Calculated properties

With r2SCANh, we obtain for La3Ga5O12 [Ia-3d] an ion-clamped dielectric constant of 3.82, a lowest zone-center optical phonon frequency of 84 cm^-1 and a maximum phonon frequency ω_max at Γ (with NAC) of 713 cm^-1.
With r2SCANh, we obtain for tetragonal Cs2LuGaO4 [I-4, #82] an ion-clamped dielectric constant of 3.10, a lowest zone-center optical phonon frequency of 48 cm^-1 and a maximum phonon frequency ω_max at Γ (with NAC) of 787 cm^-1.
In the lab, YAlO3 (orthorhombic distorted perovskite (Pbnm), Pnma) shows an electronic permittivity of 3.625 (single crystal, along b, 300 K, spectroscopic ellipsometry). With r²SCAN, we obtain for hexagonal YAlO3 an ion-clamped dielectric constant of 3.54, a lowest zone-center optical phonon frequency of 116 cm^-1, a maximum phonon frequency ω_max at Γ (with NAC) of 873 cm^-1, a lowest polar phonon frequency of 171 cm^-1 and a static birefringence Δn(0) of 0.7.
Calculations on orthorhombic FeAlF5 [Immm, #71] with HSE06, on the structure from r2SCAN+U yield an ion-clamped dielectric constant of 2.07.
With r2SCANh, we obtain for Pb4La4Ti7O24 [P-3] an ion-clamped dielectric constant of 5.85, a lowest zone-center optical phonon frequency of 23 cm^-1 and a maximum phonon frequency ω_max at Γ (with NAC) of 805 cm^-1.
Calculations on CdInGaGeN4 [Pc] with r2SCANh yield an ion-clamped dielectric constant of 5.90, a lowest zone-center optical phonon frequency of 97 cm^-1 and a maximum phonon frequency ω_max at Γ (with NAC) of 778 cm^-1.
Calculations on ZrW2O8 [P213] with r²SCAN yield an ion-clamped dielectric constant of 3.38, a lowest zone-center optical phonon frequency of 39 cm^-1 and a maximum phonon frequency ω_max at Γ (with NAC) of 1036 cm^-1.
Calculations on orthorhombic NaCaBrCl4 [Pnma, #62] with HSEsol yield an ion-clamped dielectric constant of 2.80, a lowest zone-center optical phonon frequency of 18 cm^-1 and a maximum phonon frequency ω_max at Γ (with NAC) of 333 cm^-1.
With HSE06, on the structure from r2SCAN+U, we obtain for monoclinic BaMnAlF7 [C2/c, #15] an ion-clamped dielectric constant of 2.23.
With r²SCAN, we obtain for Ba3Y2O6 [I4/mmm] an ion-clamped dielectric constant of 3.86, a lowest zone-center optical phonon frequency of 41 cm^-1, a maximum phonon frequency ω_max at Γ (with NAC) of 647 cm^-1, an average frequency ω_avg of the polar lattice vibrations of 51 cm^-1 and a smallest principal static dielectric constant of 21.2.
With r²SCAN, we obtain for monoclinic Pb7Sb2F20 [C2/m, #12] an ion-clamped dielectric constant of 3.13.
Calculations on AgAuBr2 [C2/m] with HSEsol yield an ion-clamped dielectric constant of 4.42, a lowest zone-center optical phonon frequency of 35 cm^-1 and a maximum phonon frequency ω_max at Γ (with NAC) of 248 cm^-1.
With r²SCAN, we obtain for tetragonal CuBe2BS4 [I-42m, #121] an ion-clamped dielectric constant of 6.19, a lowest zone-center optical phonon frequency of 145 cm^-1, a maximum phonon frequency ω_max at Γ (with NAC) of 690 cm^-1 and an average frequency ω_avg of the polar lattice vibrations of 544 cm^-1.
Experiment gives WO3 (phase not stated) an electronic permittivity of 5 (298 K, evaporated film). Calculations on monoclinic WO3 [P2_1/c, #14] with r²SCAN yield an ion-clamped dielectric constant of 5.35, a lowest zone-center optical phonon frequency of 57 cm^-1, a maximum phonon frequency ω_max at Γ (with NAC) of 1071 cm^-1 and an average frequency ω_avg of the polar lattice vibrations of 197 cm^-1.
Calculations on orthorhombic MgTi2O5 [Cmc2_1, #36] with r²SCAN yield an ion-clamped dielectric constant of 4.89, a lowest zone-center optical phonon frequency of 122 cm^-1, a maximum phonon frequency ω_max at Γ (with NAC) of 890 cm^-1, a lowest polar phonon frequency of 122 cm^-1 and a static birefringence Δn(0) of 3.50.
Calculations on orthorhombic Ti9SiO20 [Cmmm, #65] with r2SCANh yield an ion-clamped dielectric constant of 6.08, a lowest zone-center optical phonon frequency of -72 cm^-1 and a maximum phonon frequency ω_max at Γ (with NAC) of 847 cm^-1.